Simulation summary

## tetragonal YC2 in I4/mmm
r2SCAN results
volume: 14 Å^3/atom
measured: volume 13.95 Å³/atom (diffraction)

## AgGeTeO6 in C2/c
r2SCAN results
volume: 12 Å^3/atom